Calculated properties

r2SCAN meta-GGA run on SrCa₂MgPd (space group P4/mmm) finished: unscreened Drude plasma energy = 3.64 eV, smallest principal value of unscreened ħω_p = 3.44 eV, lowest-energy plasmon = 7.62 eV, plasmonic quality factor −ε1/ε2 at 633 nm = 1.0, solar-weighted absorptance of an optically thick sample = 36 %, fraction of daylight transmitted by a 10-nm-thick film = 52 %
r2SCAN meta-GGA run on Th₃PuO₈ (space group R-3m) finished: Pu magnetic moment = 3.67 μB
r2SCAN meta-GGA run on MoFeAl₂ (space group P4/mmm) finished: magnetic moment = 0.00 μB per atom
r²SCAN+U run on CuZnP2O7 (space group P-1) finished: calculated electronic band gap = 2.40 eV
r²SCAN+rVV10 run on YTeS (space group Immm) finished: ε2 at 0.5 eV excluding the intraband (Drude) term = 0.02, ε2 at 0.75 eV excluding the intraband (Drude) term = 0.27, ε2 at 1 eV excluding the intraband (Drude) term = 1.6, ε2 at 1.25 eV excluding the intraband (Drude) term = 2.0, ε2 at 1.5 eV excluding the intraband (Drude) term = 1.6, ε2 at 2 eV excluding the intraband (Drude) term = 0.95
r2SCAN meta-GGA run on Ca₅Hg₃ (space group I4/mcm) finished: V/N = 30.7 Å^3/atom; vs measured: volume = 30.81 Å³/atom (diffraction)
r²SCAN+U run on Ce₂W₃O₁₂ (space group C2/c) finished: electron density-of-states effective mass = 1.6 m₀, effective density of states in the conduction band at 300 K = 5.3e+19 per cm³, energy offset of the next same-spin conduction band = 0.09 eV, energy separation to the opposite-spin conduction band minimum = 0.08 eV, mh* (DOS) = 24 m₀, valence-band effective DOS at 300 K = 2.9e+21 per cm³
HSE06 hybrid DFT run on Sb₂As (space group C2/m) finished: calculated band gap with SOC = 0.00 eV
r2SCAN meta-GGA run on Mo2CrB2 (space group P4/mbm) finished: resistivity × MFP, worst axis = 19.6 ×10⁻¹⁶ Ω m²
r2SCAN meta-GGA run on Ca₂Pt₃AgAl₄ (space group P-4m2) finished: density of states at the Fermi energy including spin-orbit interaction = 0.52 per eV per atom
r²SCAN+U run on CsTlUCl₆ (space group P-31c) finished: energy above hull (E_hull) = 42 meV/atom, mass density = 3.98 g/cm^3
HSE06 hybrid DFT run on Mg3FeAl8Si10O36 (space group C2) finished: calculated electronic band gap = 4.23 eV